Simulation summary

According to PW91, VZrSe4 in P4/mmm, No. 123 (remark: doubtful) has a mean density of states in a window of roughly ±0.2 eV centred on EF of 0.458 states/eV per atom and a spin polarisation near the Fermi level of 51.46 %. When Sn (diamond cubic (alpha-Sn), Fd-3m) is measured, the highest zone-centre phonon is 198 cm⁻¹ (film, 300 K, Raman spectroscopy). At the PET-OMAD-S (machine-learned potential) level, α-elemental tin (ε_[001] = +0.8%, uniaxial) (remark: without LO-TO splitting) shows an ω_max(Γ) of 184 1/cm. According to DFT (PBE), BiTi3 in P6_3/mmc, No. 194 (biaxial ε∥ = +1%, (0001) plane) has an a of 6.061 Å, a cell length c of 4.792 Å, a mass density of 7.681 g/cm3, an average nearest-neighbour interatomic distance of 2.903 Å, a minimum first-shell distance around Ti of 2.862 Å and a longest Ti–neighbour distance in the first coordination sphere of 3.199 Å. Experiment gives Ge (Fd-3m) a volume of 22.63 Å³/atom (diffraction). At the GFN1-xTB (tight binding) level, germanium-IV shows a mean atomic volume of 22.6 Å^3/atom. According to PBE0@PBE, RbLuO2 in R-3m has a theoretical energy band gap of 6.02 eV. At the DFT (PBEsol) level, Ba2CaTeO6 in Fm-3m (at 3 GPa) (remark: doubtful) shows a harmonic average of the effective mass of holes over crystal directions of 1.401 m_e. According to DFT (PBE), NbTi5 in Pmmm, No. 47 has a mean atomic volume of 17.4 Å^3/atom. At the DFT (PBEsol) level, SrKCO3F in P-6m2, No. 187 (ε_[0001] = +3%, uniaxial) shows a ⟨ε⊥⟩ of -0.413 %.